Experimentally, Li2ZnGeS4 (Pc) has a volume of 19.84 Å³/atom (296 K, diffraction). Li2ZnGeS4 (I-42m, no. 121) was studied in r²SCAN, where its volume per atom equals 19.7 Å^3/atom. Within HSE06, Ca2Ir3Si (R-3m, no. 166) is found to have a bulk modulus K of 160 GPa. Within PBEsol, CaZn2TeO6 (R3, no. 146) (remark: without LO-TO splitting) is found to have a highest-frequency Γ mode without LO–TO splitting of 691 cm^-1. Hg2CuSbS4 (I-42m) was studied in HSE06, where its E_f equals -0.17 eV/atom.